DFT results

crystal & space group & theory & theoretical electronic band gap [eV] & expt. \\
\hline
Rb4Hg3Sn3F18 & C2/m & DFT-HSE06 & 3.41 & - \\
cubic perovskite cesium cadmium tribromide & - & DFT-HSE06 & 1.90 & CsCdBr3 (P63/mmc): optical gap = 4.1 eV (experimental value quoted from earlier work) \\
Na2 Pd1 Te2 & Cmc2$_{1}$ & DFT-r2SCAN & 0.68 & - \\
barium diazide (Ba(N$_{3}$)$_{2}$) & P2$_{1}$/m & DFT-HSE06 & 5.12 & - \\
Hg3 Th1 & P6$_{3}$/mmc & DFT-r2SCAN & 0.00 & - \\
Cs1 Se3 Y1 Zn1 & Cmcm & DD-r2SCANH with spin-orbit coupling & 3.62 & optical gap = 2.41 eV (orthorhombic, (010) face) \\
caesium tellurite (Cs$_{2}$TeO$_{3}$) & P321 & DFT-HSE06 & 4.71 & - \\
ScTaO2F4 & Amm2 & an optimally tuned hybrid with spin-orbit coupling & 4.92 & - \\
Mn1 Nb1 O4 & I4$_{1}$md & DFT-HSE06 & 2.57 & - \\
F6 Hg1 Pd1 & R$\bar{3}$ & G0W0 with spin-orbit coupling & 4.18 & - \\
Al2 Li2 S6 Si1 & Fdd2 & DD-r2SCANH & 5.53 & - \\
Cu1 K1 Se1 & P6$_{3}$/mmc & an optimally tuned hybrid with spin-orbit coupling & 2.10 & - \\
Ag2 Br6 Te1 & C2/m & DFT-HSE06 & 2.68 & - \\
scandium trichloride (ScCl$_{3}$) & P6$_{3}$/mcm & DFT-r2SCAN & 3.06 & - \\
S8 Sb5 Tl1 & Pc & DFT-HSE06 & 2.15 & - \\
B2 Cs2 O7 Sb2 & P$\bar{3}$m1 & DFT-HSE06 & 4.14 & - \\